When NiCu3 (Cmmm) (3 GPa) is calculated with GGA-PBEsol, the average DOS within approximately ±0.2 eV of the Fermi level is 0.502 states/eV per atom and the mean carrier speed at the Fermi energy is 5.528 10⁵ m/s.
We ran GGA-PBEsol on Ta2VC3 (P-3m1) and found that its average DOS within approximately ±0.2 eV of the Fermi level is 0.400 states/eV per atom.
We ran LDA on Zr5C3Si2 (C2/m) (3 GPa) and found that its average DOS within approximately ±0.2 eV of the Fermi level is 0.281 states/eV per atom.
We ran rSCAN on GeSiCSn (R3m) (uniaxial [0001] strain of +2%, laterally clamped) and found that its average DOS within approximately ±0.2 eV of the Fermi level is 0.033 states/eV per atom.
We ran PW91 on CuTlO2 (R-3m) and found that its average DOS within approximately ±0.2 eV of the Fermi level is 0.517 states/eV per atom and its mean carrier speed at the Fermi energy is 2.317 10⁵ m/s.
We ran LDA on BC2As (Pmm2) (biaxial ε∥ = +1%, (100) plane) and found that its average DOS within approximately ±0.2 eV of the Fermi level is 0.023 states/eV per atom, its energy difference ΔE with respect to the unstrained lattice is 3.528 meV/atom and its average in-plane normal stress (+ tensile, − compressive) is 6.379 GPa.
When ZrTa3Si4 (Pmm2) is calculated with revPBE, the average DOS within approximately ±0.2 eV of the Fermi level is 0.465 states/eV per atom.
When Ta3Ge4Si2 (C2) (+2.25% [010]/[001] shear strain) is calculated with WC, the average DOS within approximately ±0.2 eV of the Fermi level is 0.387 states/eV per atom.
We ran GGA-PBEsol on MoAl (Cmmm) and found that its average DOS within approximately ±0.2 eV of the Fermi level is 0.566 states/eV per atom, its mean carrier speed at the Fermi energy is 6.631 10⁵ m/s, its Voigt–Reuss–Hill shear modulus is 84.23 GPa, its Hill-averaged Young's modulus is 220.2 GPa, its Poisson's ratio νH in the Hill approximation is 0.307 and its polycrystalline longitudinal sound velocity is 6.648 km/s.
When δ′-Ti2N (I41/amd) (-0.75% biaxial strain in the (001) plane) is calculated with AM05, the average DOS within approximately ±0.2 eV of the Fermi level is 0.401 states/eV per atom, the energy difference ΔE with respect to the unstrained lattice is 2.176 meV/atom and the average in-plane normal stress (+ tensile, − compressive) is -3.731 GPa.
We ran LDA on chromium monoarsenide (P63/mmc) and found that its average DOS within approximately ±0.2 eV of the Fermi level is 0.596 states/eV per atom, its mean carrier speed at the Fermi energy is 4.372 10⁵ m/s, its spin polarization P close to the Fermi level is 33.80 % and its maximum local spin moment is 2.780 μ_B. In experiments on CrAs (orthorhombic MnP-type, Pnma), the ordered moment is 1.7 μB (powder, for Cr, neutron diffraction).
When ordered W0.5Mo0.5Ru3 (P-6m2) is calculated with WC, the average DOS within approximately ±0.2 eV of the Fermi level is 1.044 states/eV per atom.
We ran r²SCAN on AuIn4 (Ccce) (biaxial ε∥ = -1%, (010) plane) and found that its average DOS within approximately ±0.2 eV of the Fermi level is 0.383 states/eV per atom and its average in-plane normal stress (+ tensile, − compressive) is -0.556 GPa.
We ran GGA-PBE on RuCoNiSi6 (P3m1) (+2% [1-100] uniaxial strain) and found that its average DOS within approximately ±0.2 eV of the Fermi level is 0.349 states/eV per atom.
When AuAg3 (Cmmm) is calculated with LDA, the average DOS within approximately ±0.2 eV of the Fermi level is 0.276 states/eV per atom and the mean carrier speed at the Fermi energy is 12.07 10⁵ m/s.
When Ti2CN (Pmm2) (biaxial ε∥ = +1.2%, (100) plane) is calculated with PW91, the average DOS within approximately ±0.2 eV of the Fermi level is 0.741 states/eV per atom and the mean carrier speed at the Fermi energy is 2.222 10⁵ m/s.